SCAN gives MnGe₂O₅ (P-1) (remark: not the ground state; doubtful: it includes the strain energy of another functional's geometry) a formation energy from the elements of -1.86 eV per atom.
PET-OMat-S (machine-learned potential) predicts that Al₃InSe₂Te₄ (Imm2) has a formation energy from the elements of -0.17 eV per atom.
HSE06 gives Pb₂Sr₂SiGe (Imma) a theoretical energy gap of 0.00 eV.
vdW-DF-C09 gives Sc₄Pb₃O₉ (R3) a theoretical energy gap of 2.18 eV.
DD-RSH-CAM predicts that C14H8S2 (P21/c) (at 4 GPa) has a theoretical lowest direct band-gap energy E_dir of 3.637 eV.
HSE06+D3(BJ) predicts that C7H13Cl2N (P212121) has a theoretical lowest direct band-gap energy E_dir of 6.473 eV.
PBEsol predicts that Al₅In₂P₆As (R3m) (+1.5% biaxial strain in the (11-20) plane) (remark: doubtful) has an electron band mass of 0.35 m0.
LMBJ predicts that Al₆Ge₅ (R-3c) has a hole effective mass (harmonic mean over directions) of 0.326 m0.
GAM gives KIrS2 (P-3m1) a polycrystalline shear modulus in the Voigt-Reuss-Hill approximation of 39.70 GPa, a Young's modulus E in the Hill approximation of 99.60 GPa, a c11 of 151.0 GPa, a c12 of 45.33 GPa and a c13 of 30.66 GPa.
r2SCAN gives Au₄NbZn₃ (P4/mmm) (remark: without LO-TO splitting) a highest phonon wavenumber at q = 0 (without LO–TO splitting) of 187 cm^-1.
PBEsol+D3(BJ) predicts that C₄H₁₂CuN₂O₄ (P2₁/c) has a largest local spin magnetic moment μ_spin of 0.554 μ_B.
WC gives PbZn₄Au₅ (P4/mmm) a density of states N(E) averaged over approximately E_F ± 0.2 eV of 0.277 states/eV per atom.
mBJ gives HfSiO4 (Cmmm) (+1.2% biaxial strain in the (010) plane) a hole effective mass (harmonic mean over directions) of 1.998 m0.
r2SCAN+D3(BJ) predicts that C30H12O4 (P-1) (at 8 GPa) has a V/N of 7.5 Å³/atom. Measurements on C30H12O4 (P-1) at ambient pressure find a volume of 9.88 Å³/atom (298 K, diffraction).
rMS-RPBEl predicts that CsKSe (P4/nmm) has a strong-absorption onset (α = 10 μm⁻¹) of 3.484 eV, a spectral reflectance at 589 nm of 11.34 %, a real part of the complex refractive index at 589 nm of 2.015, an extinction coefficient at 589 nm of 0.000, a real part of the complex refractive index at 193 nm of 1.149 and an extinction coefficient at 193 nm of 0.971.
MS-PBEl predicts that CuLaF₆ (R-3m) has an electron band mass of 1.17 m0.
PBEsol gives ordered NaSe₀.₅S₀.₅ (P6₃mc) (+1.6% biaxial strain in the (10-10) plane, other dimensions held) an electron band mass of 0.33 m0.
PBEsol gives USiS (P4/nmm) (+1.6% biaxial strain in the (001) plane) a unit-cell edge length a of 3.771 Å, a cell length c of 7.778 Å, a density ρ of 8.954 g/cc, an average nearest-neighbor distance of 2.686 Å, a d_min(S–first shell) of 2.695 Å and a largest S–ligand distance in the first coordination shell of 2.739 Å. Measurements on unstrained USiS (tetragonal, P4/nmm) find a = 3.767, c = 8.285 Å and a density of 8.42 g/cm³ (calculated from X-ray cell).
LDA gives Pt₂BaP (I4₁/amd) (+4.5% biaxial strain in the (110) plane, other dimensions held) a density of states N(E) averaged over approximately E_F ± 0.2 eV of 0.341 states/eV per atom, a strain energy E_s of 71.21 meV/atom and a half-trace of the in-plane stress tensor (compression negative) of 9.024 GPa.
r2SCAN predicts that rocksalt TaC (+1.6% biaxial strain in the (001) plane, other dimensions held) has an average nearest-neighbor distance of 2.234 Å, a d_min(C–first shell) of 2.234 Å and a largest C–ligand distance in the first coordination shell of 2.270 Å.
r2SCAN gives Ti₃Si₃CN₅ (P3m1) a formation energy from the elements of -1.00 eV per atom.
r2SCAN+rVV10 predicts that Sn₅Se₆ (R-3m) (-1% biaxial strain in the (0001) plane) has a theoretical energy gap of 0.00 eV.
r2SCAN gives FePt12In3 (P4/mmm) a formation energy from the elements of -0.40 eV per atom.
r2SCAN predicts that TiCo4Ge3 (I4/mmm) (-2.4% biaxial strain in the (001) plane) has a density of states N(E) averaged over approximately E_F ± 0.2 eV of 0.332 states/eV per atom, a spin polarization ratio near the Fermi energy of 74.52 % and a largest local spin magnetic moment μ_spin of 1.044 μ_B.